Measurements on Cu3SbSe3 (Pnma) find a formation enthalpy of -164 kJ/mol (powder, 298 K, EMF). r2SCAN, corrected for spin-orbit coupling predicts that bytízite (Cu3SbSe3) has an energy of formation of -0.2 eV/atom.